Simulation summary

We ran r2SCAN on Pb2NbIrO6 (Fm-3m) (remark: without LO-TO splitting) and found that its highest zone-center phonon is 813 cm⁻¹.

When Ta2Mn4GeSi (P4/mmm) is calculated with PET-OMat-S (machine-learned potential) (remark: without LO-TO splitting), the highest zone-center phonon is 344 cm⁻¹.

When Fe2Pd3Ni3 (Pmmm) is calculated with EAM (force field) (remark: without LO-TO splitting), the highest zone-center phonon is 258 cm⁻¹.

When a free-standing 2D crystal of As2Se3 (+2.4% in-plane biaxial strain) is calculated with PBEsol (remark: without LO-TO splitting), the highest zone-center phonon is 257 cm⁻¹.

When CaIrAlO6 (P-31c) is calculated with GAM (remark: without LO-TO splitting), the highest zone-center phonon is 692 cm⁻¹.

We ran SevenNet-l3i5 (machine-learned potential) on SrAsF (Cmcm) (remark: doubtful: it relaxed to a cell whose proportions differ from the given one's by over 8%; without LO-TO splitting) and found that its highest zone-center phonon is 246 cm⁻¹.

When AgInTe2 (P3m1) is calculated with LDA (remark: without LO-TO splitting), the highest zone-center phonon is 184 cm⁻¹. In the lab, AgInTe2 (I-42d) shows a highest zone-centre phonon of 168 cm⁻¹ (far-infrared reflectivity).

When V2CrTi (P4/mmm) is calculated with PBEsol (remark: without LO-TO splitting), the highest zone-center phonon is 293 cm⁻¹.